- C14 PuOs₂: PBEsol energy of formation -0.18 eV per atom
- LiAg₂TaSe₄ in I-4: PBEsol hole mass (harmonic mean over directions) 0.785 m_e
- ordered Ba₀.₅Sr₀.₅HfO₃ in R3m: HSE06 calculated smallest direct gap 5.232 eV
- K2PbBr6 in I4/m: PBEsol+D3 energy of formation -1.48 eV per atom
- carbon dioxide (CO₂) in P4₂/mnm, at 1 GPa: r²SCAN+D3(BJ) volume 12.9 Å³ per atom [experiment: CO2 (Pa-3) at ambient pressure: volume = 14.82 Å³/atom (150 K, diffraction)]
- Ti₃NbN₂ in Imma: SevenNet-l3i5 (machine-learned potential) lowest optical phonon at the zone centre (negative if imaginary) -49.87 cm⁻¹
- oxygen (O) in Cmcm, started as Cmcm: optB88-vdW volume 11.4 Å³ per atom
- InGaAlAs₃ in P3m1: SCAN calculated band gap 0.40 eV
- FePSe₄ in C2/m: r²SCAN+rVV10 energy of formation -0.18 eV per atom
- zinc-blende CdS in F-43m, +3% uniaxial strain along [110]: Stillinger-Weber (force field) volume 25.3 Å³ per atom [experiment: unstrained CdS (F-43m): volume = 24.81 Å³/atom (diffraction)]
- ScRhCoSi2 in F222: PBEsol (remark: doubtful: it relaxed to a cell whose proportions differ from the given one's by over 8%) energy of formation -0.95 eV per atom
- Li2CaAsP in Cm: HSE06 (remark: doubtful: it includes the strain energy of another functional's geometry) energy of formation -0.90 eV per atom
- W₅Al₂C₃ in R-3m: PET-OMat-S (machine-learned potential) volume 12.9 Å³ per atom
- W₂NbAl₅ in I4/mmm, on the lattice of Ti2NbAl5: r2SCAN elastic constant C33 237.9 GPa, elastic constant C44 102.4 GPa, Poisson's ratio (Hill average) 0.311
- AgLaO₂ in R-3m: SevenNet-0 (machine-learned potential) bulk modulus 86 GPa
- Pb₂ZrSnO₆ in Pm: PBEsol lowest optical phonon at the zone centre (negative if imaginary) -52.74 cm⁻¹